Calculated properties

Ba2CrO5 (C2/m), (001) surface, no spin by r2SCAN meta-GGA → surface energy σ 0.29 J/m^2
CrO(PO4) (P4/n) by r2SCAN with spin-orbit coupling in second variation (remark: hardly tested for such a crystal) → r2SCAN orbital moment on the atom with the largest magnetic moment -0.010 Bohr magnetons
dysprosium iridium boride DyIr3B2 (P6/mmm) by r2SCAN meta-GGA → calculated density 15.81 g/cm3, E_hull (compound itself excluded from the hull) 5 meV per atom, density of states at the Fermi level 0.28 per eV per atom
SnGe2O6 (P42/mnm) by r2SCAN meta-GGA → calculated density 6.51 g/cm3, cohesive energy 4.92 eV per atom
Th2Tc2C3 (C2/m) by the RPA on the volume (on r2SCAN's orbitals) → RPA atomic volume 15.54 Å³/atom
niobium hydride Nb5H4 (Cccm) by r2SCAN meta-GGA → incompressibility 188 GPa
La5O2NS4 (C2/m) by HSE06 hybrid DFT → magnetization M 0.00 Bohr magnetons per atom
CaCu3Ge4O12 (Im-3) by r2SCAN+U+rVV10 → largest site-resolved magnetic moment 0.71 Bohr magnetons, μ0M 0.19 T, energetic preference for ferromagnetism over the lowest-lying alternative ordering 1 meV per magnetic atom [measured: ordered moment 1.1 μB (polycrystal, for Cu, 5 K, SQUID saturation magnetization per Cu)]
scandium rhodium germanide Sc4Rh7Ge6 (Im-3m), (111) surface plane by r2SCAN meta-GGA → surface energy σ 1.67 J/m^2
ruthenium silicide Ru2Si (Pnma) by r2SCAN meta-GGA → calculated density 9.81 g/cm3, E_hull (compound itself excluded from the hull) 39 meV per atom, cohesive energy 6.15 eV per atom, density of states at the Fermi level 0.73 per eV per atom [measured: density 9.749 g/cm³ (X-ray)]
intermetallic OsGa3 (P42/mnm) by HSE06 hybrid DFT → theoretical VBM–CBM gap 1.15 eV
gadolinium tungsten oxide Gd2W4O15 (P21/c) by r2SCAN+U → heat of formation -2.64 eV per atom
hafnium cobalt silicide Hf3Co2Si3 (Cmcm) by r2SCAN meta-GGA → incompressibility 178 GPa
lithium palladium silicide Li6Pd2Si (R-3m), (22-43) surface plane by r2SCAN meta-GGA → surface energy σ 0.86 J/m^2
LuNbO4 (lutetium niobate) (P4/mmm) by r2SCAN meta-GGA → cell volume per atom 10.8 Å³/atom
CaZnOS (calcium zinc oxysulfide) (P63mc), gap: HSE06, wavelength: 589, thickness: 500 by r2SCAN with independent particles and HSE06's gap, at long wavelengths → n(0) (IPA) 2.08, Δn(ω→0) in the IPA 0.099
AgGaGeS4 (AGGS) (P1) by r2SCAN meta-GGA → heat of formation -0.52 eV per atom
Ba3P2Se8 (P21/c) by HSE06 hybrid DFT → theoretical smallest direct gap 2.04 eV
β-SrCN2 (R-3m) by r2SCAN meta-GGA → incompressibility 62 GPa
intermetallic Zr2Fe3Ga (P63/mmc) by r2SCAN meta-GGA → magnetization M 0.00 Bohr magnetons per atom
potassium cadmium arsenide KCdAs (P4/nmm) by r2SCAN+rVV10 → relative total energy ΔE of the half-Heusler structure 255 meV per atom
intermetallic PuGa5 (I4/mmm) by r2SCAN meta-GGA → largest site-resolved magnetic moment 5.29 Bohr magnetons, μ0M 0.00 T, Fermi-level spin polarization magnitude 0.00 %, energetic preference for ferromagnetism over the lowest-lying alternative ordering -79.1 meV per magnetic atom
ZnV2S4 (Fd-3m) by r2SCAN meta-GGA → magnetization M 0.00 Bohr magnetons per atom
barium vanadium oxide BaV4O9 (P2/c) by r2SCAN+U → largest site-resolved magnetic moment 0.78 Bohr magnetons, μ0M 0.00 T, energetic preference for ferromagnetism over the lowest-lying alternative ordering -3 meV per magnetic atom
PbPdO2 (Imma) by r2SCAN+rVV10 → cell volume per atom 15.0 Å³/atom [measured: volume 15.05 Å³/atom (diffraction)]
H-lanthanum borate by HSE06 hybrid DFT → magnetization M 0.00 Bohr magnetons per atom
Ba2InNbO6 (barium indium niobate) (Fm-3m) by DD-r2SCANH with spin-orbit coupling → theoretical VBM–CBM gap 5.95 eV
Tb2Rh3Ga5 (Ibam), (211) surface by r2SCAN meta-GGA → surface energy σ 1.51 J/m^2
manganese palladium antimonide MnPdSb6 (C2/m) by r2SCAN+DMFT at 600 K with a fixed double counting, paramagnetic → energy gap from paramagnetic DMFT 0.0 eV, largest instantaneous local magnetic moment along one axis from DMFT 2.92 Bohr magnetons, largest long-lived local moment along one axis in paramagnetic DMFT 2.49 Bohr magnetons
α-zirconium nitride iodide by r2SCAN+rVV10 → shear modulus 28 GPa, elastic modulus (E) 69 GPa
SrAlSi5O2N7 (P1) by r2SCAN+rVV10 → shear modulus 74 GPa, elastic modulus (E) 191 GPa
copper cadmium phosphide CuCdP (F-43m) by r2SCAN meta-GGA → incompressibility 98 GPa